With r²SCAN, we obtain for the perovskite MgGeO3(001) surface in Pnma (t_film = 9.9 Å) an ionization potential (IP) of 7.1 eV. With GGA-PBEsol, we obtain for the EuSrAsI(11-20) surface in R3m (t_film = 4.5 Å) an ionization potential (IP) of 2.6 eV. With PBE+D3(BJ), we obtain for the (11-20) surface of CuAgBr2 in R3m (4.1 Å film) an ionization potential (IP) of 4.9 eV. With PBE+D3(BJ), we obtain for a sheet of BiSbSeTe2 in Pm (2 layers) (remark: doubtful) an ionization potential (IP) of 4.8 eV. With PW91, we obtain for the (110) surface of half-Heusler HfNiSn in F-43m (4.3 Å film) an ionization potential (IP) of 4.0 eV. With rSCAN, we obtain for a 2D sheet of GeC in P63/mmc (2-layer) an ionization potential (IP) of 5.2 eV. With HSE06@PBE, we obtain for the (11-20) surface of PbCdSeTe in R3m (6.5 Å film) an ionization potential (IP) of 5.4 eV. Calculations on the Ga3PAs2(100) surface in Imm2 (t_film = 4.0 Å) with GGA-PBEsol yield an ionization potential (IP) of 5.3 eV. Calculations on the (010) surface of InGaAlAs3 in Imm2 (10.4 Å film) with GGA-PBE yield an ionization potential (IP) of 5.0 eV. With HSE06@PBE, we obtain for the InGa3AlAs5(010) surface in Cm (t_film = 4.1 Å) an ionization potential (IP) of 5.7 eV. Calculations on the beta-Si3N4(0001) surface (t_film = 7.3 Å) with GGA-PBEsol yield an ionization potential (IP) of 5.8 eV. Calculations on the Ga3As2Sb(010) surface in Imm2 (t_film = 12.5 Å) with PBE+D3(BJ) yield an ionization potential (IP) of 4.6 eV. With HSE06@PBE, we obtain for a 2D sheet of W2SSe3 in Pmn21 (3-layer) (remark: doubtful) an ionization potential (IP) of 5.5 eV. Calculations on a sheet of WMoSe4 in Pmmn (2 layers) with rev-vdW-DF2 yield an ionization potential (IP) of 5.2 eV. Calculations on the rutile-type SiO2(001) surface (t_film = 5.4 Å) with GGA-PBE yield an ionization potential (IP) of 7.9 eV. Measurements on SiO2 (amorphous) find an ionisation energy of 9.4 eV. Calculations on a 2D sheet of InTe in P63/mmc (1-layer-thick film) with PBE+D3(BJ) yield an ionization potential (IP) of 5.5 eV. With GGA-PBEsol, we obtain for the wurtzite SiGe(10-10) surface in P63mc (H-terminated 10.1 Å slab) an ionization potential (IP) of 4.4 eV. Calculations on the anatase TiO2(110) surface (t_film = 4.0 Å) with LDA+U yield an ionization potential (IP) of 6.1 eV. Measurements on TiO2 (anatase, I41/amd) find an ionisation energy of 7.3 eV (valence band maximum relative to vacuum). Calculations on the orthorhombic CsPbBr3(010) surface (t_film = 9.1 Å) with HSE yield an ionization potential (IP) of 6.5 eV. Measurements on CsPbBr3 (perovskite, Pnma) find an ionisation energy of 5.5 eV (film, ultraviolet photoelectron spectroscopy). Calculations on the Cd2HgSeTe2(11-20) surface in P3m1 (t_film = 4.5 Å) with HSEsol yield an ionization potential (IP) of 5.9 eV. Calculations on a sheet of 1T-SnSe2 in P-3m1 (4 layers) with PBE+D3(BJ) yield an ionization potential (IP) of 5.9 eV. Calculations on the hexagonal ZnTiO3(0001) surface (t_film = 13.8 Å) with PBE+U yield an ionization potential (IP) of 6.1 eV. Calculations on a 2D sheet of SnGe3S4 with HSE (remark: doubtful) yield an ionization potential (IP) of 5.5 eV. With LAK, we obtain for the Al2NP(11-20) surface in P3m1 (t_film = 6.9 Å) an ionization potential (IP) of 5.6 eV.